Calculated properties

Within an independent-particle absorption spectrum (r²SCAN, shifted to HSE06's gap), Ga2GeTe (I-42d) (gap: HSE06, wavelength: 589, thickness: 500) is found to have a computed offset of the absorption edge above Eg of 0.10 eV, a refractive index at 589 nm of 4.77 and a 589 nm birefringence of 0.024.
Within an independent-particle absorption spectrum (r²SCAN+rVV10, shifted to HSE06's gap), AgGaTe2 (I-42d) is found to have a computed offset of the absorption edge above Eg of 0.17 eV, a 589 nm birefringence of 0.008 and a refractive index at 589 nm of 3.71. Experiment gives it a size of the birefringence of 0.038 (at 1300 nm) and a refractive index of 3 (infrared refractive index).
Within an independent-particle absorption spectrum (r²SCAN, shifted to HSE06's gap), tetragonal strontium magnesium tungstate (gap: HSE06, wavelength: 532, thickness: 500) is found to have a computed offset of the absorption edge above Eg of 0.24 eV, a refractive index at 532 nm of 2.10 and a 532 nm birefringence of 0.008.
Within r2SCAN, kesterite Ag₂ZnSiSe₄ (gap: own, wavelength: 589, thickness: 500) is found to have a computed offset of the absorption edge above Eg of 0.15 eV, a computed Kane energy EP of the lowest direct interband transition of 2.65 eV, a refractive index at 589 nm of 2.85 and a 589 nm birefringence of 0.004.